PBE+D3(BJ) predicts that MoSTe in R3m has a volume of 20.1 Å³ per atom.

PET-OMat-S (machine-learned potential) predicts that NaLiV4O8 in F-43m has a volume of 11.3 Å³ per atom.

optB88-vdW gives MoReTe4 in Cm a volume of 27.3 Å³ per atom.

GGA-PBEsol gives SnGeSi5C5 in Cm (-2% (001) biaxial strain) a volume of 16.2 Å³ per atom.

PBE+D3(BJ) gives sodium tetrahydroxyborate (NaH4BO4) in P2_1/c (P = 1 GPa) a volume of 8.3 Å³ per atom. As measured, NaH4BO4 (P21/c) at ambient pressure has a volume of 8.88 Å³/atom (diffraction).

r²SCAN gives SrZn2Ge2 in I4/mmm (P = 1.5 GPa) a volume of 19.8 Å³ per atom.

GFN1-xTB (tight binding) gives GeSi5C2 in Pmm2 a volume of 16.1 Å³ per atom.

GFN1-xTB (tight binding) gives AlB5N6 in R3 (P = 6 GPa) a volume of 6.6 Å³ per atom.

PET-OMAD-S (machine-learned potential) predicts that NbCrAlC in P-6m2 (+2.4% (11-20) biaxial strain) has a volume of 13.0 Å³ per atom.

LDA predicts that NaZnAs in P4/nmm (+0.75% (001) biaxial strain) has a volume of 19.1 Å³ per atom.

MACE-MPA-0 (machine-learned potential) gives cubic perovskite barium stannate (starting from the P4mm structure) a volume of 14.7 Å³ per atom. When it is measured, the volume is 13.87 Å³/atom (diffraction).

GGA-PBE gives beta-tin nitride (uniaxially strained by -1% along [0001]) a volume of 17.3 Å³ per atom.

GGA-PBEsol gives lithium niobate (LiNbO3) in R-3c (P = 16 GPa) a volume of 9.7 Å³ per atom. In the lab, LiNbO3 (R-3c) at ambient pressure shows a volume of 10.29 Å³/atom (diffraction).

RPBE gives Ag3Cu9Sn4 in Pm (uniaxially strained by +3% along [001]) a volume of 16.8 Å³ per atom.

GFN1-xTB (tight binding) gives CoNi2Si6 in Immm (uniaxially strained by +1% along [100]) a volume of 14.4 Å³ per atom.

PET-OMat-S (machine-learned potential) gives AlBAsSb in R3m (+1.5% (0001) biaxial strain) (remark: doubtful: it relaxed to a cell whose proportions differ from the given one's by over 8%) a volume of 21.1 Å³ per atom.

GGA-PBE predicts that SnHfSiO6 in P2 has a volume of 20.4 Å³ per atom.

GGA-PBEsol predicts that SnSiO4 in Cmmm has a volume of 10.0 Å³ per atom.

GGA-PBEsol gives Sr2PtTeO6 in I4/m a volume of 13.8 Å³ per atom.

PET-OMAD-S (machine-learned potential) predicts that Te2MoO9 in P-3m1 (at 9 GPa) has a volume of 13.7 Å³ per atom.

MACE-MPA-0 (machine-learned potential) gives Ag2CuSn in Fm-3m a volume of 17.9 Å³ per atom.

MACE-MPA-0 (machine-learned potential) gives Sn5Ge3 in Cm (Cm order with 50% unlike pairs) a volume of 30.9 Å³ per atom.

GGA-PBE gives SnO2 in P6222 (at 6 GPa) a volume of 19.5 Å³ per atom. In the lab, SnO2 (P42/mnm) at ambient pressure shows a volume of 11.91 Å³/atom (diffraction).

GGA-PBE gives silver gallium telluride (AgGaTe2) in R3m a volume of 32.3 Å³ per atom. Experimentally, AgGaTe2 (I-42d) has a volume of 29.51 Å³/atom (diffraction).

MACE-MPA-0 (machine-learned potential) gives cesium nickel chloride (CsNiCl3) in R-3m a volume of 26.8 Å³ per atom. When CsNiCl3 (P63/mmc) is measured, the volume is 25.93 Å³/atom (100 K, diffraction).

r²SCAN gives TaSiGe in F222 a volume of 15.4 Å³ per atom.

GGA-PBEsol predicts that Co3Pd3In2Bi2 in Pmm2 (-1% (010) biaxial strain) has a volume of 17.4 Å³ per atom.

PET-MAD-S 1.6 (machine-learned potential) gives fluorite-type platinum dialuminide a volume of 17.2 Å³ per atom. In the lab, PtAl2 (Fm-3m) shows a volume of 17.20 Å³/atom (diffraction).

GGA-PBE predicts that lithium fluoride (LiF) in Fm-3m (P = 5 GPa) has a volume of 8.0 Å³ per atom. In experiments on LiF (Fm-3m) at ambient pressure, the volume is 8.17 Å³/atom (diffraction).

PET-MAD-S 1.6 (machine-learned potential) gives pyrochlore Pb2Nb2O7 a volume of 14.0 Å³ per atom.

MACE-MPA-0 (machine-learned potential) gives Ru2CoPtAl4 in Cmmm a volume of 13.4 Å³ per atom.

GGA-PBEsol predicts that KLuHf2O6 in Pmm2 has a volume of 13.5 Å³ per atom.